Simulation summary

We ran r2SCAN with the gap of HSE06, with independent particles on ilmenite silver antimonate (space group R-3, #148) and found that its highest principal long-wave refractive index is 1.99 and its energy of the single oscillator that stands for its dispersion is 7.5 eV.

When ordered Mg0.25Hg0.25Cd0.5Se (space group I-42m, #121) is calculated with r2SCAN, the electronic permittivity by r2SCAN is 6.53.

When Ba2GeP2 (space group P2_1/c, #14) is calculated with HSE06+D3, the volume is 28 Å³ per atom.

We ran r2SCAN+rVV10 on ZnAlAsS (space group R3m, #160) (gap: HSE06, wavelength: 589, thickness: 500) and found that its computed Kane energy of the transition across the least direct gap is 1.35 eV.

We ran r2SCAN on Mn6Sn2CN (space group P4/mmm, #123) and found that its formation energy is -0.2 eV per atom.

When Sr4Se3S (space group Pm-3m) is calculated with r2SCAN+rVV10, the volume is 30 Å³ per atom.

When CaPd5Si (space group P4/mmm, #123) is calculated with r2SCAN, the density is 8.73 g/cm³, the energy above competing phases is 49 meV/atom, the cohesive energy is 4.53 eV/atom and the states at Fermi level is 0.23 per eV per atom.

We ran r2SCAN+rVV10 on ordered Cd0.75Zn0.25Se(102) (space group I-42m, #121) and found that its surface energy is 0.5 J/m².

We ran r2SCAN, harmonic on brannerite-type thorium titanate (element: Th) and found that its lowest optical phonon at Γ (negative if imaginary) by r2SCAN is 114 cm⁻¹, its highest phonon at Γ without the LO shift by r2SCAN is 763 cm⁻¹, its lowest phonon among the waves that double the cell (negative if imaginary) by r2SCAN is 16 cm⁻¹, its most imaginary phonon (negative, or 0 if there is none) by r2SCAN is 0 cm⁻¹, its top of the phonon spectrum by r2SCAN is 815 cm⁻¹ and its mean phonon frequency by r2SCAN is 360 cm⁻¹. In the lab, ThTi2O6 (C2/m) shows a highest zone-centre phonon of 765 cm⁻¹ (brannerite (monoclinic), ceramic, Raman spectroscopy).

When Bi2FeO6 (space group P2_1/m, #11) is calculated with HSE06, the computed band gap is 2.1 eV.

We ran r2SCAN on Cu2ZnIn2S5 (space group Cm) and found that its electronic permittivity is 8.13, its lowest optical vibration at Γ is 51 cm⁻¹, its highest vibration at Γ, with the longitudinal shift is 351 cm⁻¹ and its mean frequency of the polar vibrations is 192 cm⁻¹.

When LuRu2Si2 (space group I4/mmm, #139) is calculated with r2SCAN, the rise of the highest Raman-active line for 1% of linear compression is 31.4 cm⁻¹.

When ThNi5 (space group P6/mmm, #191) is calculated with r2SCAN, Reuss's bound at 300 K, the Reuss bulk modulus at 300 K by r2SCAN is 165.3 GPa.

We ran r2SCAN+D4 on Sc2GeCl2 (space group R-3m, #166) and found that its density is 3.43 g/cm³, its energy above competing phases is -18 meV/atom and its states at Fermi level is 0.12 per eV per atom.

When Ta2Ni9Cu (space group C2/m, #12) is calculated with r2SCAN, the magnetic moment is 0.0 μB per atom.

When TmZr2Pb (space group Cmcm, #63) is calculated with anisotropic Eliashberg theory in r2SCAN, the superconducting temperature by anisotropic Eliashberg theory in r2SCAN is 0.0 K.

We ran G0W0 from r2SCAN (with r2SCAN's spin-orbit coupling added) on KTaO(P2O7) (space group P21/c) and found that its computed least direct gap by G0W0 with spin-orbit coupling is 7.57 eV and its computed excess of the least direct gap over the band gap by G0W0 with spin-orbit coupling is 0.05 eV.

We ran r2SCAN+rVV10 on Ga4BiSb3 (space group P-43m, #215) and found that its bulk modulus is 53 GPa.

When Hf6O (space group R-3) is calculated with r2SCAN, the density is 13.32 g/cm³, the energy above competing phases is -21 meV/atom and the states at Fermi level is 0.26 per eV per atom.

We ran r2SCAN+rVV10 on Ca5As3 (space group P6_3/mcm, #193) and found that its computed band gap is 0.0 eV.

We ran strained cells' levels (r2SCAN, without spin-orbit coupling) on SbAs3Te6 (space group P21/m) and found that its electrons' deformation potential is 2.3 eV.

We ran DD-RSH-CAM on spinel-type beryllium phosphorus nitride and found that its computed excess of the least direct gap over the band gap by DD-RSH-CAM is 0.17 eV.

We ran r2SCAN on K2LiInAs2 (space group Cmce, #64) and found that its highest vibration at Γ, without the longitudinal shift is 318 cm⁻¹, its scattering efficiency of the strongest Raman line between 700 and 1400 cm⁻¹ is 0.0 10⁻⁹ per cm and steradian and its scattering efficiency of all the Raman lines between 700 and 1400 cm⁻¹, longitudinal ones aside is 0.0 10⁻⁹ per cm and steradian.

We ran r2SCAN on alpha-Al4SiC4 (temperature: 300, grain: 1) and found that its lattice thermal conductivity along c at 300 K by the Boltzmann equation in r2SCAN is 20.23 W/(m K).